First-principles data

According to r²SCAN, RuIrNiAl3 (P4mm) has a volume of 13 Å³ per atom.
According to r²SCAN, ScZrSi4 (#216) has a formation energy of -0.2 eV per atom.
At the HSE06 level, SrInGeH (P3m1) shows a lowest optical phonon at the zone centre (negative if imaginary) of 98.39 cm⁻¹.
According to SG4, VNi2 (#139) has a volume of 11 Å³ per atom. As measured, VNi2 (Immm) has a volume of 11.57 Å³/atom (diffraction).
According to GGA-PBEsol, Au3VSSe3 (#160) (remark: doubtful) has a static dielectric constant of 11.
At the GGA-PBEsol level, Mg2Zn3O5 (#119) (-3% equibiaxial strain in (001)) shows a computed smallest direct gap of 1.275 eV. When Zn0.6Mg0.4O (alloy, wurtzite, P63mc) is measured, the optical gap is 4.35 eV (film, 298 K, approximate, excitonic absorption edge, barrier layers, optical transmittance).
According to GLLB-SC, LiNbO2 (P63/mmc) (+2.4% biaxial strain in the (11-20) plane, other dimensions held) has a computed smallest direct gap of 2.123 eV.
According to GGA-PBEsol, zinc-blende BeTe has a computed band gap of 1.8 eV. Experimentally, it has a band gap of 2.8 eV (indirect).